Computed values

According to DFT-r2SCAN, neutral Ge_i in Ge3Si3N8 in P31c (28-atom cell) has a largest atomic shift in the host crystal of 0.306 Å. According to DFT-PBE, the (001) surface of W3Ge2Si4 in C2/m (13.5 Å film) (remark: doubtful: it includes the strain energy of another functional's geometry) has a surface energy per unit area of 2.61 J/m². At the DFT (LDA) level, neutral In_Sc in YSc2In2N5 in R-3m (30-atom cell, from the pure elements) (remark: doubtful: it includes the strain energy of another functional's geometry) shows a formation energy of 4.51 eV. At the PBE+D3(BJ) level, As_S (site 2 of 3) in Sn2S3Se in C2/m (16.7% As) shows a calculated HOMO-LUMO energy gap ΔEHL of 0.000 eV. At the DFT-r2SCAN level, a (11-20)-oriented surface of IrCuAl4 in R-3m (6.2 Å film) (remark: doubtful: it includes the strain energy of another functional's geometry) shows a surface energy per unit area of 1.52 J/m². At the HSE06@PBE level, a nanosheet of W2S3Te in Pmn2_1 (2 layers) (remark: doubtful) shows an ionisation energy of 5.95 eV. At the PET-OMat-S (machine-learned potential) level, KC in Immm shows a V/N of 26.9 Å^3/atom. Measurements on KC (C2/m) find a volume of 32.07 Å³/atom (diffraction). At the DFT (LDA) level, the (110) surface of chalcopyrite CuInSe2 in I-42d (8.2 Å film) shows a conduction band minimum below the vacuum level of 4.54 eV. As measured, CuInSe2 (I-42d) has an electron affinity of 4.6 eV. According to PET-OMat-S (machine-learned potential), K4ZnAsP in R3m has a bulk modulus K of 16 GPa. According to HSE06@PBE, a nanosheet of γ-gallium monoselenide in R3m (3 layers) has an ionisation energy of 5.71 eV. Measurements on GaSe (phase not stated) find an ionisation energy of 5.4 eV. According to DFT-PBE, a (11-20)-oriented surface of 15R-zinc monosulfide (3.8 Å film) has a conduction band minimum below the vacuum level of 3.22 eV. When ZnS (phase not stated) is measured, the electron affinity is 3.9 eV (300 K). At the DFT-PBE level, HfZr2N3 in P-3m1 shows an electronic DOS in a window of about ±0.4 eV centered on the Fermi energy of 0.315 states/eV per atom.